Calculated properties

When strontium boride in Pm-3m (ε = -2.25% along [110], all other strain components zero) is calculated with PBEsol, the calculated band gap is 0.00 eV. Experiment gives unstrained SrB6 (cubic hexaboride (CaB6 type), Pm-3m) a band gap of 1.0 eV (20 K, ARPES).
We ran r2SCAN+rVV10 on NbMoN2 in R-3m (under 9 GPa) and found that its calculated band gap is 0.00 eV.
When ZnZrN2 in I4_1/amd is calculated with HSE06, the calculated band gap is 1.73 eV.
We ran HSE06+D3(BJ) on WTi3Se8 in P-6m2 and found that its calculated band gap is 0.00 eV.
We ran GW (G0W0@PBEsol) on Mg2SnCdSe4 in C2/m ((010) in-plane biaxial strain of -1.5%) and found that its calculated band gap is 0.77 eV.
When Mn2C in P6_3/mmc (lattice parameters set to Mn2N values) is calculated with LDA, the calculated band gap is 0.00 eV.
When Mg3Y2Lu2Co2 in C2/m (C2/m ordering, 42% unlike pairs) is calculated with HISS, the calculated band gap is 0.00 eV.
When ZnNbVO6 in Cm (uniaxial strain ε = -1% along [100]) is calculated with HSE06, the calculated band gap is 3.98 eV.
We ran HISS on Hf2ZrVN4 in Pmmm (under 3 GPa) and found that its calculated band gap is 0.00 eV.
We ran SCAN on NiSeTe in P2_13 and found that its calculated band gap is 0.00 eV.
When C6H14F2N2O10Sn2 in P-1 (under 3 GPa) is calculated with rVV10, the calculated band gap is 2.62 eV.
We ran SG4 on beta-cristobalite silicon dioxide in I-42d (shear strain of +2.25% between the [100] and [001] directions) and found that its calculated band gap is 5.93 eV. In the lab, unstrained SiO2 (amorphous) shows a band gap of 8.9 eV (approximate).
We ran HSE06+D3 on carbon diselenide in P4_2/mnm and found that its calculated band gap is 3.28 eV.
We ran PBEsol on CdCoF5 in Immm (shear strain of +2.4% between the [010] and [001] directions) and found that its calculated band gap is 0.00 eV.
When C9H7N5 in P-1 (at 3 GPa) is calculated with HSE06+D3, the calculated band gap is 4.55 eV.
We ran r2SCAN+rVV10 on TiRuCu in I4mm and found that its calculated band gap is 0.00 eV.
When Pb2BiInS5 in Cmc2_1 is calculated with LDA, the calculated band gap is 1.24 eV.
When Hf2TiRu in P4/mmm is calculated with HSE06, the calculated band gap is 0.00 eV.
When Y5N in R-3m is calculated with HSE06, the calculated band gap is 0.00 eV.
We ran HSE12s on B3N in Cmmm and found that its calculated band gap is 0.00 eV.
We ran LDA on Pb3Sn3Se4Te2 in C2/m and found that its calculated band gap is 0.00 eV.
When ordered Mo0.75W0.25O3 in Cm ((001) in-plane biaxial strain of +3%) is calculated with evGW@r2SCAN, the calculated band gap is 4.30 eV.
When WNb3S7Te in Pm is calculated with SOGGA, the calculated band gap is 0.00 eV.
When W2RuPt in P4/mmm is calculated with r2SCAN, the calculated band gap is 0.00 eV.